First-principles data

We ran r2SCAN+rVV10 on C$_{4}$H$_{12}$CoN$_{2}$O$_{6}$S$_{2}$ (P2$_{1}$/c) and found that its dE_g/dP is -11.8 meV/GPa, its calculated derivative of the band gap with respect to ln V is 0.26 eV, its calculated change in the smallest direct energy gap per unit volumetric strain is 0.40 eV, its relative change in magnetic moment per unit volumetric strain, (dM/M)/(dV/V) is 0.00 and its incompressibility K is 21.8 GPa. We ran r2SCAN+rVV10 on CsAgMgS$_{2}$ (Cmme) and found that its dE_g/dP is -95.4 meV/GPa, its calculated derivative of the band gap with respect to ln V is 2.49 eV, its calculated change in the smallest direct energy gap per unit volumetric strain is 2.39 eV and its incompressibility K is 26.1 GPa. We ran r2SCAN meta-GGA on CsLiCdP2O7 (Pmc21) and found that its dE_g/dP is 68.7 meV/GPa, its calculated derivative of the band gap with respect to ln V is -3.45 eV, its calculated change in the smallest direct energy gap per unit volumetric strain is -4.14 eV and its incompressibility K is 50.1 GPa. When CaZn(SO$_{4}$)$_{2}$ (C2/m) is calculated with r2SCAN meta-GGA, the dE_g/dP is 76.7 meV/GPa, the calculated derivative of the band gap with respect to ln V is -4.65 eV, the calculated change in the smallest direct energy gap per unit volumetric strain is -6.21 eV and the incompressibility K is 60.7 GPa. When CuCrGeS$_{4}$ (Imma) is calculated with r2SCAN meta-GGA, the dE_g/dP is 5.6 meV/GPa, the calculated derivative of the band gap with respect to ln V is -0.53 eV, the calculated change in the smallest direct energy gap per unit volumetric strain is -0.53 eV, the relative change in magnetic moment per unit volumetric strain, (dM/M)/(dV/V) is 0.45 and the incompressibility K is 95.3 GPa. When Ni$_{2}$MnSnO$_{6}$ (R3) is calculated with r2SCAN+U, the dE_g/dP is 14.1 meV/GPa, the calculated derivative of the band gap with respect to ln V is -2.92 eV, the calculated change in the smallest direct energy gap per unit volumetric strain is -3.25 eV, the relative change in magnetic moment per unit volumetric strain, (dM/M)/(dV/V) is 0.40 and the incompressibility K is 206 GPa. We ran r2SCAN meta-GGA on AcAgOS (P4/nmm) and found that its dE_g/dP is 30.8 meV/GPa, its calculated derivative of the band gap with respect to ln V is -2.24 eV, its calculated change in the smallest direct energy gap per unit volumetric strain is -2.24 eV and its incompressibility K is 72.5 GPa. When ErCl$_{3}$ (C2/m) is calculated with r2SCAN+rVV10 (remark: 4f levels left out), the dE_g/dP is -331 meV/GPa, the calculated derivative of the band gap with respect to ln V is 4.19 eV, the calculated change in the smallest direct energy gap per unit volumetric strain is 3.87 eV and the incompressibility K is 12.7 GPa. We ran r2SCAN+U on Mn$_{2}$FeWO$_{6}$ (P1) and found that its dE_g/dP is -23.5 meV/GPa, its calculated derivative of the band gap with respect to ln V is 3.38 eV, its relative change in magnetic moment per unit volumetric strain, (dM/M)/(dV/V) is 0.07 and its incompressibility K is 144 GPa. When Y2AgP2O (C2/m) is calculated with r2SCAN meta-GGA, the dE_g/dP is -40.6 meV/GPa, the calculated derivative of the band gap with respect to ln V is 3.71 eV and the incompressibility K is 91.4 GPa. We ran r2SCAN meta-GGA on Ag$_{4}$(SO$_{4}$)Te (P2$_{1}$3) and found that its dE_g/dP is 90.6 meV/GPa, its calculated derivative of the band gap with respect to ln V is -3.98 eV, its calculated change in the smallest direct energy gap per unit volumetric strain is -3.11 eV and its incompressibility K is 43.9 GPa. We ran r2SCAN+rVV10 on K3Au3Bi2 (R-3m) and found that its dE_g/dP is -176 meV/GPa, its calculated derivative of the band gap with respect to ln V is 4.27 eV, its calculated change in the smallest direct energy gap per unit volumetric strain is 4.27 eV and its incompressibility K is 24.3 GPa. We ran r2SCAN+rVV10 on C22H24N2NiO8 (P-1) and found that its dE_g/dP is -72.3 meV/GPa, its calculated derivative of the band gap with respect to ln V is 1.27 eV, its calculated change in the smallest direct energy gap per unit volumetric strain is 1.18 eV and its incompressibility K is 17.6 GPa. When AlNb$_{4}$Te$_{8}$ (R3m) is calculated with r2SCAN+rVV10, the dE_g/dP is -33.4 meV/GPa, the calculated derivative of the band gap with respect to ln V is 2.05 eV, the calculated change in the smallest direct energy gap per unit volumetric strain is 2.20 eV, the relative change in magnetic moment per unit volumetric strain, (dM/M)/(dV/V) is 4.98 and the incompressibility K is 61.6 GPa. When CaB$_{2}$TeO$_{6}$ (R-3) is calculated with r2SCAN meta-GGA, the dE_g/dP is 10.7 meV/GPa, the calculated derivative of the band gap with respect to ln V is -1.19 eV, the calculated change in the smallest direct energy gap per unit volumetric strain is -1.15 eV and the incompressibility K is 112 GPa. We ran r2SCAN meta-GGA on Y6ZnSi2S14 (P3) and found that its dE_g/dP is -38.9 meV/GPa, its calculated derivative of the band gap with respect to ln V is 2.71 eV, its calculated change in the smallest direct energy gap per unit volumetric strain is 2.69 eV and its incompressibility K is 69.8 GPa. We ran r2SCAN+rVV10 on BaYAuTe$_{2}$Se (Cmcm) and found that its dE_g/dP is -48.4 meV/GPa, its calculated derivative of the band gap with respect to ln V is 2.31 eV, its calculated change in the smallest direct energy gap per unit volumetric strain is 1.50 eV and its incompressibility K is 47.8 GPa. We ran r2SCAN+rVV10 on AgOCN (P2$_{1}$/m) and found that its dE_g/dP is 14.2 meV/GPa, its calculated derivative of the band gap with respect to ln V is -0.34 eV, its calculated change in the smallest direct energy gap per unit volumetric strain is 0.45 eV and its incompressibility K is 24.4 GPa. When Y$_{3}$InS$_{6}$ (Pnnm) is calculated with r2SCAN meta-GGA, the dE_g/dP is -27.7 meV/GPa, the calculated derivative of the band gap with respect to ln V is 2.35 eV, the calculated change in the smallest direct energy gap per unit volumetric strain is 2.35 eV and the incompressibility K is 84.9 GPa. When C$_{16}$H$_{8}$Cl$_{2}$Cu$_{2}$N$_{4}$O$_{2}$ (P-1) is calculated with r2SCAN+rVV10, the dE_g/dP is 50.0 meV/GPa, the calculated derivative of the band gap with respect to ln V is -1.02 eV, the calculated change in the smallest direct energy gap per unit volumetric strain is -0.10 eV and the incompressibility K is 20.4 GPa. When AgIn$_{5}$Se$_{4}$S$_{4}$ (P-42m) is calculated with r2SCAN+rVV10, the dE_g/dP is 19.4 meV/GPa, the calculated derivative of the band gap with respect to ln V is -0.65 eV, the calculated change in the smallest direct energy gap per unit volumetric strain is -0.25 eV and the incompressibility K is 33.7 GPa. When pyrite-type PtAs$_{2}$ is calculated with r2SCAN meta-GGA, the dE_g/dP is 31.0 meV/GPa, the calculated derivative of the band gap with respect to ln V is -4.73 eV, the calculated change in the smallest direct energy gap per unit volumetric strain is -6.11 eV and the incompressibility K is 153 GPa. Experimentally, it has a bulk modulus of 224 GPa (cubic pyrite, powder, synchrotron X-ray diffraction in diamond anvil cell). We ran r2SCAN meta-GGA on Zn$_{3}$TeO$_{6}$ (C2/c) and found that its dE_g/dP is 31.5 meV/GPa, its calculated derivative of the band gap with respect to ln V is -4.78 eV, its calculated change in the smallest direct energy gap per unit volumetric strain is -4.34 eV and its incompressibility K is 152 GPa. We ran r2SCAN+rVV10 on CaIn$_{2}$As$_{2}$ (R-3m) and found that its dE_g/dP is 99.7 meV/GPa, its calculated derivative of the band gap with respect to ln V is -5.49 eV, its calculated change in the smallest direct energy gap per unit volumetric strain is -5.49 eV and its incompressibility K is 55.1 GPa. When C$_{3}$N$_{3}$Cl$_{3}$ (C2/c) is calculated with r2SCAN+rVV10, the dE_g/dP is -148 meV/GPa, the calculated derivative of the band gap with respect to ln V is 1.83 eV and the incompressibility K is 12.4 GPa. We ran r2SCAN meta-GGA on Cu3Ga3SiSe8 (P-4) and found that its dE_g/dP is 87.4 meV/GPa, its calculated derivative of the band gap with respect to ln V is -5.07 eV, its calculated change in the smallest direct energy gap per unit volumetric strain is -5.07 eV and its incompressibility K is 57.9 GPa. We ran r2SCAN+rVV10 on Tl$_{3}$AsS$_{3}$ (R3m) and found that its dE_g/dP is -175 meV/GPa, its calculated derivative of the band gap with respect to ln V is 4.54 eV, its calculated change in the smallest direct energy gap per unit volumetric strain is 4.54 eV and its incompressibility K is 25.9 GPa. We ran r2SCAN+rVV10 on C$_{9}$H$_{10}$N$_{4}$O$_{4}$ (P-1) and found that its dE_g/dP is -69.7 meV/GPa, its calculated derivative of the band gap with respect to ln V is 0.89 eV, its calculated change in the smallest direct energy gap per unit volumetric strain is 0.88 eV and its incompressibility K is 12.8 GPa. When Cs$_{2}$FeCuH$_{6}$ (P-3m1) is calculated with r2SCAN meta-GGA, the dE_g/dP is -13.5 meV/GPa, the calculated derivative of the band gap with respect to ln V is 0.33 eV, the calculated change in the smallest direct energy gap per unit volumetric strain is 0.55 eV, the relative change in magnetic moment per unit volumetric strain, (dM/M)/(dV/V) is 0.29 and the incompressibility K is 24.2 GPa. We ran r2SCAN meta-GGA on Ca$_{2}$Ti$_{2}$SnO$_{8}$ (C2/m) and found that its dE_g/dP is 8.2 meV/GPa, its calculated derivative of the band gap with respect to ln V is -1.06 eV and its incompressibility K is 130 GPa. When BaLaCrTiO$_{6}$ (F-43m) is calculated with r2SCAN+U, the dE_g/dP is -13.6 meV/GPa, the calculated derivative of the band gap with respect to ln V is 2.56 eV, the calculated change in the smallest direct energy gap per unit volumetric strain is 2.09 eV, the relative change in magnetic moment per unit volumetric strain, (dM/M)/(dV/V) is 0.22 and the incompressibility K is 188 GPa. We ran r2SCAN+rVV10 on CdAs$_{2}$ (I4$_{1}$22) and found that its dE_g/dP is 6.4 meV/GPa, its calculated derivative of the band gap with respect to ln V is -0.30 eV, its calculated change in the smallest direct energy gap per unit volumetric strain is -0.57 eV and its incompressibility K is 46.6 GPa.